DFT (PBEsol) predicts that Ba3NiO4 [R-3c] (+2.4% [11-20] uniaxial strain) has a maximum site-projected spin moment of 1.235 Bohr magnetons, a total energy per atom referenced to zero strain of 3.161 meV atom⁻¹ and a uniaxial stress (tension positive) of 2.278 GPa.
HSE06 hybrid DFT gives Cs2I6KMo [Fm-3m] (remark: doubtful) a maximum site-projected spin moment of 2.571 Bohr magnetons.
PBEsol+SOC gives ilmenite-type manganese metastannate (remark: not the ground state) a maximum site-projected spin moment of 4.458 Bohr magnetons and a maximum absolute m_orb over all atomic sites of 0.000 Bohr magnetons.
r2SCAN meta-GGA predicts that Br6NiPt [R-3] (remark: not the ground state) has a maximum site-projected spin moment of 1.472 Bohr magnetons.
r2SCAN meta-GGA gives F6MoSr [I4/m] (-2% [110] uniaxial strain) a maximum site-projected spin moment of 1.261 Bohr magnetons and a uniaxial stress (tension positive) of -0.513 GPa.
r2SCAN meta-GGA predicts that Cu2O6SiSn [Pmm2] (sheared by +1.5% between the [100] and [010] axes) (remark: not the ground state; doubtful: it relaxed to a cell whose proportions differ from the given one's by over 8%) has a maximum site-projected spin moment of 0.705 Bohr magnetons, a total energy per atom referenced to zero strain of 0.184 meV atom⁻¹ and a tangential stress of 0.324 GPa.
r2SCAN meta-GGA gives CrF6Ni [R-3] (lattice fixed to that of NiMoF6) a maximum site-projected spin moment of 1.825 Bohr magnetons.
AM05 predicts that CuIO6Sr [P312] (under uniaxial strain of +1.5% in the [1-100] direction, other dimensions fixed) has a maximum site-projected spin moment of 0.000 Bohr magnetons.
r2SCAN50 predicts that AuCrS2 [R-3m] has a maximum site-projected spin moment of 3.032 Bohr magnetons.
HSE06 hybrid DFT predicts that NiCoS2 [P-4m2] (+1.5% uniaxial strain along [100], other dimensions held) (remark: doubtful: the cells may be in different spin or electronic states, so their differences needn't come from the stated change) has a maximum site-projected spin moment of 2.426 Bohr magnetons.
Experimentally, unstrained NiMoO4 (C2/m) has an ordered moment of 1.62 μB (for Ni, 1.5 K, neutron powder diffraction). TASK predicts that wolframite-type nickel molybdate (biaxial ε_∥ = -3%, (001) plane) (remark: not the ground state) has a maximum site-projected spin moment of 1.662 Bohr magnetons.
TASK predicts that Cu2I4Mn [I-42m] has a maximum site-projected spin moment of 4.499 Bohr magnetons.
DFT (PBEsol) gives HfVF6 [Fm-3m] a maximum site-projected spin moment of 2.314 Bohr magnetons.
r2SCAN+D3(BJ) gives CdLa2O6V [R-3] a maximum site-projected spin moment of 0.827 Bohr magnetons.
LDA+U gives SrVF6 [R-3m] (+1% biaxial strain in the (11-20) plane) a maximum site-projected spin moment of 0.938 Bohr magnetons.
r2SCAN meta-GGA predicts that Ca2LaO6Ru [P-1] (lattice fixed to that of Ba2LaRuO6) has a maximum site-projected spin moment of 1.898 Bohr magnetons.